Crystal  Symmetry  Case  Functional  Remark  Result  observed
Ir$_3$ScB$_2$  P-62m  -  r2SCAN  -  magnetic moment per atom 0.0 Bohr magnetons per atom  -
Mg3In2Si3O12  Ia-3d  -  HSE06  -  magnetic moment per atom 0.0 Bohr magnetons per atom  -
Li2CrCl4  Fdd2  -  r²SCAN+U  -  atomic volume 21 Å³ per atom  Li2CrCl4 (C2/c): volume 20.39 Å³/atom (diffraction)
MgMnNi2Si2  P21/m  -  r2SCAN  -  atomic volume 13 Å³ per atom  -
MnBi$_2$O$_3$F$_3$  P2$_1$  -  r²SCAN+rVV10  -  maximum local moment m$_{max}$ 3.15 μB; magnetisation μ$_{0M}$ 0.00 T; energy by which FM order is favored over the best competing order -1 meV per magnetic atom  -
BaSiH3  C2/m  -  HSE06  -  E$_f$ -0.3 eV atom⁻¹  -
CuCr2Se3Cl  Ima2  -  r2SCAN  -  atomic volume 20 Å³ per atom  -
HgPbF$_3$  I4/mmm  -  r2SCAN  -  E$_f$ -2.0 eV atom⁻¹  -
Mn$_3$BaLiN$_3$  P4/nmm  -  r²SCAN+rVV10  -  atomic volume 13 Å³ per atom  -
Se$_6$Br$_3$Cl  P1  gap: HSE06, wavelength: 589, thickness: 500  r²SCAN+D4 with independent particles and HSE06's gap, where absorption reaches 1 per μm  by direct transitions alone, 0.11 eV above the indirect gap  photon energy at α = 1 × 10⁴ cm⁻¹ 1.72 eV  -
Re$_2$KP$_2$  I4/mmm  -  r2SCAN  -  theoretical density 7.63 g/cm3; E$_{compound}$ − E$_{competing}$ phases 82 meV atom⁻¹; E$_{coh}$ per atom 4.87 eV atom⁻¹; D(E$_F$) 0.75 per eV per atom  -
Cu$_4$Na$_4$Se$_3$S  P4mm  -  r2SCAN  -  high-frequency dielectric constant ε$_∞$ (r2SCAN) 6.81  -
HgPd$_2$Sb$_2$  P2$_1$/m  -  r²SCAN+rVV10  -  bulk modulus B$_0$ 80 GPa  -
NiYb$_2$H$_6$  I4/mmm  -  r2SCAN  -  atomic volume 9 Å³ per atom  -
URbF$_4$  Pbcm  -  r2SCAN  -  theoretical density 6.24 g/cm3; E$_{compound}$ − E$_{competing}$ phases 35 meV atom⁻¹; E$_{coh}$ per atom 5.27 eV atom⁻¹  -
Pb$_2$SiO$_6$Te  Pmc2$_1$  -  r2SCAN  -  atomic volume 18 Å³ per atom  -
AlRe$_2$Nb  Fm-3m  -  r2SCAN  -  atomic volume 15 Å³ per atom  -
K2PdF4  P4/mmm  -  r²SCAN+rVV10  -  theoretical density 3.51 g/cm3; E$_{compound}$ − E$_{competing}$ phases -23 meV atom⁻¹; E$_{coh}$ per atom 3.81 eV atom⁻¹  -
CuMnLiGe  F-43m  -  r2SCAN  -  E$_{compound}$ − E$_{competing}$ phases 69 meV atom⁻¹  -
HfCdNa$_2$F$_8$  I-4  -  r2SCAN  -  atomic volume 13 Å³ per atom  -
Tl$_3$Pd$_4$Gd  Im-3m  -  PBE  -  atomic volume 20 Å³ per atom  -
Co$_2$FeTi$_2$Sb$_2$  P-4m2  -  r2SCAN  -  atomic volume 15 Å³ per atom  -
V$_2$LiO$_4$  Fd-3m  -  r2SCAN  -  maximum local moment m$_{max}$ 1.17 μB; magnetisation μ$_{0M}$ 0.51 T; magnitude of the spin polarization at the Fermi level 99 %; energy by which FM order is favored over the best competing order 8 meV per magnetic atom  -
CuCsTe  P6$_3$/mmc  -  HSE06  -  computed band gap E$_g$ 1.5 eV  -